Crystal  Symmetry  measured  Method  Volume per atom [Å³ per atom]
Sb2TeBr  R-3m  -  r2SCAN+rVV10  33.2
Bi3V16O32  P1  -  r2SCAN+U  11.4
orthorhombic BiScO4  Cmmm, No. 65  -  r²SCAN  12.9
rhombohedral Mg3Ga2S6  R3, No. 146  -  HSE  23.2
tetragonal MgCdZn2S4  I-4, No. 82  -  r²SCAN  21.7
CsYP4O12  C2/c  -  r2SCAN+rVV10  13.5
La2MgFeO6  C2/m  -  r²SCAN  11.9
SrSmCoO4  I4mm  -  HSE  12.1
rhombohedral Ag6TcF12  R-3, No. 148  -  r²SCAN  15.0
tetragonal NaCd2InTe4  I-42m, No. 121  -  HSE  37.0
Gd3CuO6  P-1  -  HSE  13.4
Fe8Ir  I4/mmm  -  r²SCAN  12.2
hexagonal Lu5In3  P6_3/mcm, No. 193  -  r²SCAN  27.1
tetragonal HfNbN  P4/nmm, No. 129  -  GGA-PBEsol  13.8
triclinic Ba3Ga4O9  P-1, No. 2  -  r²SCAN  16.8
In2Mo3O12  Pbcn  -  PBE0  18.8
tetragonal Li2GaAlTe4  I-4, No. 82  -  HSE  30.0
marcasite-type RuP2  Pnnm, No. 58  volume = 14.42 Å³/atom (diffraction)  HSE  14.3
hexagonal InAlS3  P6_1, No. 169  -  r²SCAN  23.8
tetragonal Sc5MgAl4  P4/mmm, No. 123  -  r²SCAN  19.9
hexagonal Li2BaPb3  P6/mmm, No. 191  -  r²SCAN  28.5
orthorhombic Li2C2  Immm, No. 71  volume = 11.99 Å³/atom (diffraction)  HSE  11.6
triclinic Ni6O7  P1, No. 1  -  HSE  9.5
Mn2TiO4 spinel  Fd-3m, No. 227  volume = 11.67 Å³/atom (diffraction)  r2SCAN+U  11.6